Simulation summary

* O5Pd3Sr2 (Cmmm): BEEF-vdW density of electronic states g(E) within roughly 0.2 eV on either side of the Fermi level 0.714 states/eV per atom
* Cl6GaPbTl (P3): MS2 calculated band gap 3.43 eV
* NiSbZr (P6_3mc): PET-OMat-S (machine-learned potential) cell volume per atom 18.4 Å³/atom
* CdMoO8SrW (I-4): mBJ effective mass of electrons 1.67 mₑ
* AuRbS (Cmcm), with the lattice vectors of CsAuS: r2SCAN0 calculated smallest valence-to-conduction band gap at the same k-point 3.943 eV
* wurtzite GaAs (P63mc), -1.5% biaxial strain in the (11-20) plane: PET-OMAD-S (machine-learned potential) mean κ_lat (T = 300 K) 28.45 W/(m·K), κL (⊥ c, 300 K) 28.37 W/(m·K), κph ∥ c at 300 K 28.62 W/(m·K), orientation-averaged phonon thermal conductivity at 300 K for isotopically pure material 28.90 W/(m·K) [measured: unstrained GaAs (F-43m): thermal conductivity = 0.44 W/(cm K), thermal conductivity = 0.46 W/(cm K) (high resistivity), thermal conductivity = 0.46 W/(cm K) (300 K)]
* TeO3 (R-3c), +0.8% uniaxial strain along [0001]: evGW@r2SCAN calculated band gap 3.95 eV [measured: unstrained TeO3 (R-3c): optical gap = 3.1 eV (at an unstated temperature, by diffuse reflectance)]
* MoNb6Rh (Cmmm): PET-MAD-S 1.6 (machine-learned potential) modulus of rigidity (Hill average) 55.75 GPa, aggregate Young's modulus Y (VRH) 149.0 GPa, Poisson's ratio (Voigt–Reuss–Hill average) 0.337, isotropic aggregate VP 4.970 km/s, speed of sound (shear waves, polycrystal) 2.467 km/s, Debye temperature ΘD from the average sound velocity 319.7 K
* Al2CS (P-4m2): LDA (remark: without LO-TO splitting) maximum zone-center phonon frequency (no LO-TO splitting) 732 cm-1
* PdTaNbS4Se2 (Cm): r2SCAN+D3(BJ) cell volume per atom 20.2 Å³/atom
* Au2PdTi (Pmmn): MACE-MPA-0 (machine-learned potential) formation energy -0.46 eV per atom
* Cs2Ge2O3 (R-3m): GAM (remark: doubtful) mean high-frequency relative permittivity 4.452, zero-frequency electronic refractive index (directional average) 2.110